Simulation summary

Experiment gives bulk InGaZnO4 (R-3m) a band gap of 3.27 eV (powder, optical gap). When the (11-20) surface of InGaZnO4 (R3m) (6.6 Å film) is calculated with DFT (PBE), the computed band gap is 1.6 eV.

We ran DFT (PBEsol) on the (110) surface of LuNbO4 (I41/amd) (10.1 Å film) and found that its conduction band minimum below the vacuum level is 3.7 eV.

When ordered Mg0.5Zn0.5Ga2O4 (F-43m) is calculated with DFT (PBEsol), the m_h* (harmonic average over directions) is 2.391 m_e, the Voigt–Reuss–Hill shear modulus is 79.43 GPa, the E_VRH is 207.9 GPa, the highest Γ-point phonon frequency of the simulation cell is 681.4 cm-1, the energy relative to the composition-weighted average of ZnGa2O4 and MgGa2O4 in their Fd-3m forms is -1.675 meV per atom and the VRH Poisson's ratio is 0.309.

When a substitutional W impurity at the Re site in Re2RuB2 (P4/mbm) (12.5% W) is calculated with r2SCAN meta-GGA, the N(E) within ~0.4 eV of E_F is 0.538 states/eV per atom.

When neutral S on the Se site in a sheet of GeSSe (36-atom cell) is calculated with HSE06 hybrid DFT (remark: doubtful), the conduction band minimum below the vacuum level is 5.8 eV.

When a (100) slab of TiBrCl (P4/nmm) (11.0 Å film) is calculated with vdW-DF-C09, the ionisation energy is 4.1 eV.

We ran mBJ on Al10InGaN12 (C2/m) and found that its m_h* (harmonic average over directions) is 0.781 m_e.

We ran optB88-vdW on a (100) slab of Ir2B3 (C2/m) (15.7 Å film) and found that its computed band gap is 0.0 eV.

We ran DFT (PBE) on chalcopyrite CuGaTe2 and found that its volume per atom is 28 Å3/atom.

When ordered GaTe0.5Se0.25S0.25 (Cm) is calculated with HSE06@PBE, the computed band gap is 1.0 eV.

As measured, Y2O3 (cubic, Ia-3) has a mean surface energy of 1.66 J/m² (surface enthalpy). We ran DFT-LDA on the (0001) surface of A-type Y2O3 (P-3m1) (11.8 Å film) and found that its surface energy per unit area is 1.1 J m⁻².

In the lab, SiO2 (amorphous) shows an ionisation energy of 9.4 eV. We ran r2SCAN meta-GGA on a (0001) slab of alpha-quartz SiO2 (P3221) (9.1 Å film) and found that its ionisation energy is 8.7 eV.

We ran PBE+D3(BJ) on a two-dimensional crystal of ScSbSe2Te (R3m) (2 layers) (remark: doubtful) and found that its work function φ is 6.1 eV.

When a (11-20) slab of PtCoO2 delafossite (7.0 Å film) is calculated with DFT (PBEsol), the N(E) within ~0.2 eV of E_F is 0.587 states/eV per atom.

When a (001) slab of scheelite-type PbWO4 (11.9 Å film) is calculated with HSE06@PBE, the conduction band minimum below the vacuum level is 3.6 eV.

We ran DFT (PBEsol) on ordered Mg0.75Zn0.25Se0.25S0.75 (Amm2) (remark: doubtful) and found that its average electronic part of the relative permittivity is 6.755.

When a slab model of the (11-20) surface of AlAs (about 9 Å thick, with N for the outermost As) is calculated with DFT (PBEsol), the mean distance to the closest neighbouring atom is 2.205 Å, the vertical height h between the lowest and highest atoms is 8.527 Å and the nearest-neighbour separation between a substitutional atom and the host film is 1.766 Å.

When a two-dimensional crystal of SnPtS4 (P2/m) (1 layer) is calculated with HSE06@PBE, the computed minimum direct band gap is 2.572 eV.

We ran DFT-LDA on the (11-20) surface of PbCdTe2 (R-3m) (8.8 Å film) (remark: doubtful: it includes the strain energy of another functional's geometry) and found that its surface energy per unit area is 0.4 J m⁻².

When the (110) surface of Pd (Fm-3m) (12.3 Å film) is calculated with DFT (PBE), the N(E) within ~0.2 eV of E_F is 2.239 states/eV per atom.

When In substituting for Zn in MgZnSe2 (R-3m) (1 in 7) is calculated with PBE+D3, the computed HOMO-LUMO gap is 0.000 eV.

When ZrO2 (P21/c) is measured, the band gap is 5.5 eV. We ran PBE0@PBE on ferroelectric orthorhombic ZrO2 and found that its computed band gap is 6.6 eV.

When SrHfCd4Sb4 (P2/m) is calculated with MACE-MPA-0 (machine-learned potential) (remark: doubtful: it relaxed to a cell whose proportions differ from the given one's by over 8%), the bulk modulus B is 42 GPa.

When a slab model of the (001) surface of PbS (about 12 Å thick, with Sn for the outermost Pb) is calculated with optB86b-vdW, the ionisation energy is 4.7 eV.